Computed values

Experimentally, Ca3GeO (Pnma) has a volume of 21.12 Å³/atom (diffraction). Calculations on orthorhombic inverse perovskite Ca3GeO (space group Pnma, no. 62) with r2SCAN+rVV10 yield a volume of 20.6 Å3/atom.
Calculations on orthorhombic CdYKSe3 (space group Cmcm, no. 63) with HSE06+D3 yield a calculated minimum direct band gap of 3.04 eV, a bandgap calculated with spin–orbit coupling (SOC) of 2.86 eV, a mass per unit volume of 4.92 g cm⁻³ and an energy relative to competing phases of 55 meV per atom.
With GGA-PBEsol, we obtain for the (20-23) face of hexagonal Tc2Zr (space group P63/mmc, no. 194) an E_surf of 2.88 J/m^2.
Calculations on a neutral I vacancy in tetragonal AuI (gold(I) iodide) (space group P42/ncm, no. 138) with r2SCAN+rVV10 yield a net magnetic moment of the vacancy supercell relative to the pristine supercell of 0.00 Bohr magnetons.
With r2SCAN+rVV10, harmonic, we obtain for monoclinic ZnCa5O6 (space group C2/m, no. 12) a lowest optical phonon frequency ω_opt(Γ) in r2SCAN (< 0 if imaginary) of 63 1/cm, a largest vibrational wavenumber at the Brillouin-zone centre (r2SCAN, LO shift omitted) of 503 1/cm, a lowest r2SCAN phonon frequency at zone-boundary points q = G/2 (negative if imaginary) of 46 1/cm, a r2SCAN most negative phonon frequency (0 if no imaginary modes) of 0 1/cm, an upper limit of the r2SCAN phonon spectrum of 583 1/cm and a phonon DOS centroid (r2SCAN) of 290 1/cm.
With HSEsol, we obtain for tetragonal AlZn8Si7Sb16 (space group I-4, no. 82) a ΔEf of -0.03 eV/atom.
With HSEsol, we obtain for tetragonal Ga15InTe8Se32 (space group I-4, no. 82) a calculated E_gap of 2.19 eV.
With r²SCAN, we obtain for orthorhombic Co4ThNd (space group Pmmm, no. 47) a compression modulus of 105 GPa.
With r²SCAN, we obtain for monoclinic Rh8PbK7Rb16Cl48 (space group Cm, no. 8) a ΔEf of -1.69 eV/atom.
Calculations on tetragonal Hf3Si (space group P42/n, no. 86) with r2SCAN+rVV10 yield a volume of 19.6 Å3/atom.
With PET-MAD scaled to r2SCAN, in a cluster expansion on structures that the potential relaxed and DFT didn't, we obtain for kesterite ZnAg2GeS4 (pair: Ag Zn) (remark: or higher) a T for full site disorder (MLIP-based CE, DFT-scaled) of 4000 K.
Calculations on KNa2BN2 (space group I4/mmm) with r2SCAN+rVV10 yield a mass per unit volume of 2.29 g cm⁻³, an energy relative to competing phases of -37 meV per atom and an atomisation energy per atom of 3.86 eV/atom.
With r2SCAN+U, we obtain for Cl at an interstitial site in orthorhombic NiBaO2 (space group Cmcm, no. 63) a Cl binding energy (one added atom) of 0.77 eV, a relaxation volume of one Cl interstitial of 30.1 Å^3 and a change in total magnetic moment of the cell on adding one Cl atom of 4.99 Bohr magnetons.
With r²SCAN, we obtain for monoclinic Ba2Mg2P2O11Se (space group P21/c, no. 14) a volume of 14.5 Å3/atom.
With r²SCAN, we obtain for rhombohedral Rb2PtBr6O18 (space group R-3, no. 148) a volume of 16.1 Å3/atom.
Calculations on the (102) face of orthorhombic Er2SbSe (space group Pmmn, no. 59) with r²SCAN yield a workfunction of 3.14 eV.
With HSE, we obtain for Sr14Nb6O29 (space group P1) a net magnetization of 0.00 μB/atom.
With r²SCAN, we obtain for the (010) face of orthorhombic ReW2Ti (space group Immm, no. 71) a workfunction of 4.67 eV.
Calculations on the (10-11) face of trigonal Zn2CaSb2 (space group P-3m1, no. 164) with r2SCAN+rVV10 yield an E_surf of 0.48 J/m^2.
Calculations on PbHf24Ge7O64 (space group P-42m) with HSE yield a bandgap calculated with spin–orbit coupling (SOC) of 4.76 eV.
Calculations on AgPtPS2 (space group P21/c) with HSE yield a net magnetization of 0.00 μB/atom.
With r2SCAN+rVV10, we obtain for orthorhombic Sc5PS4 (space group Immm, no. 71) (remark: 99% if the elements aren't told apart) a fraction of the Wulff shape covered by the predominant {hkl} family of 65 %.
Calculations on the (11-21) face of hexagonal NiSc2Si3 (space group P6/mmm, no. 191) (NM calculation) with r²SCAN yield an E_surf of 1.54 J/m^2.
Calculations on the (10-17) face of rhombohedral Sn4P3 (tetratin triphosphide) (space group R-3m, no. 166) with r2SCAN+rVV10 yield a workfunction of 4.18 eV.
Experiment gives ZrOsSi (Pnma) a band gap of 0 eV (a metal, no gap). Calculations on ZrOsSi (space group Pnma) with r²SCAN yield a calculated E_gap of 0.00 eV.
Calculations on the (211) face of cubic Ru4Cu3SrO12 (space group Im-3, no. 204) with r²SCAN yield an E_surf of 1.53 J/m^2.
Calculations on the (001) face of monoclinic InAsSe (space group C2/m, no. 12) with r2SCAN+rVV10 yield an E_surf of 0.14 J/m^2.
Calculations on hexagonal Ir2ScBa3O9 (space group P63/mmc, no. 194) with r²SCAN yield a modulus of rigidity of 64 GPa and an elastic modulus of 168 GPa.
Calculations on triclinic Nb4MnLi3O12 (space group P1, no. 1) with r²SCAN yield a mass per unit volume of 4.88 g cm⁻³, an energy relative to competing phases of 35 meV per atom, an atomisation energy per atom of 6.08 eV/atom and a DOS(EF) of 0.21 per eV per atom.
In the lab, Mn3O4 (I41/amd) shows a volume of 11.25 Å³/atom (295 K, diffraction). With r2SCAN+U+rVV10, we obtain for α-manganese(II,III) oxide a volume of 11.2 Å3/atom.
With r2SCAN+rVV10, we obtain for a neutral O vacancy in monoclinic PbTeO3 (lead tellurite) (space group P21/m, no. 11) a net magnetic moment of the vacancy supercell relative to the pristine supercell of 0.00 Bohr magnetons.
With HSE, we obtain for rhombohedral Al12Sr7BaO24Se2 (space group R3m, no. 160) a volume of 17.7 Å3/atom.